Computed values

Compound, Symmetry, Case, Theory, Result, observed
Ga2AlB5N8, Pm, "neutral Li interstitial, 32-atom cell, from the pure elements", PET-OMat-S (machine-learned potential), defect formation enthalpy ΔH_f 1.5 eV, -
Rh3PdLa4, #8, -, r2SCAN meta-GGA, S-wave velocity of the polycrystalline material 1.494 km s⁻¹; elastic Debye temperature θ_D 174.1 K, -
Pb4SnS5, C2/m, "neutral S vacancy (site 3 of 3), 30-atom cell", r2SCAN+rVV10, calculated largest energy gap near the Fermi level 0.257 eV; calculated energy separation between the highest filled and lowest empty states 0.257 eV, "undoped Pb0.8Sn0.2S (alloy, Pnma): band gap = 1.22 eV (295 K, diffuse reflectance)"
InPt5 (010), #65, 17.9 Å film, r2SCAN meta-GGA, calculated E_g 0.0 eV, -